DFT results

As measured, Ba2SnO4 (I4/mmm) has a volume of 16.17 Å³/atom (diffraction). Within PET-MAD-S 1.6 (machine-learned potential), K2NiF4-type Ba$_2$SnO$_4$ is found to have a cell volume per atom of 16.4 Å^3/atom.